Computed values

spinel Zr3N4 by revPBE → volume 13.9 Å^3/atom [measured: Zr3N4 (I-43d): volume 10.94 Å³/atom (diffraction)]
SnSi3C4 (P-43m) by r²SCAN → volume 11.6 Å^3/atom